{"formula": "TiSi₃C₄", "sg": "Pmm2", "case": "(001) biaxial strain, ε = +1%", "xc": "DFT (LDA)", "V/N [Å^3/atom]": 10.8}
{"formula": "ordered In₁.₅Al₀.₅Te₃", "sg": "Cm", "xc": "rVV10", "V/N [Å^3/atom]": 33.9}
{"formula": "Mg₂HgP₂", "sg": "P3m1", "xc": "PET-OMAD-S (machine-learned potential)", "V/N [Å^3/atom]": 19.5}
{"formula": "Te3SeO8", "sg": "Ama2", "measured": "Te3SeO8 (P-1): volume 14.64 Å³/atom (diffraction)", "xc": "r²SCAN+D4", "V/N [Å^3/atom]": 15.7}
{"formula": "Cs₂ScCl₅", "sg": "P4/mmm", "xc": "PET-OMat-S (machine-learned potential)", "V/N [Å^3/atom]": 37.5}
{"formula": "LaLu₂In", "sg": "P4/mmm", "xc": "HSE12s", "V/N [Å^3/atom]": 30.5}
{"formula": "La₂AgIn₃", "sg": "P3m1", "case": "under 1.5 GPa", "xc": "PET-MAD-S 1.6 (machine-learned potential)", "V/N [Å^3/atom]": 26.5}
{"formula": "GeTa₃C₃Sn", "sg": "Amm2", "xc": "DFT-PBEsol", "V/N [Å^3/atom]": 16.6}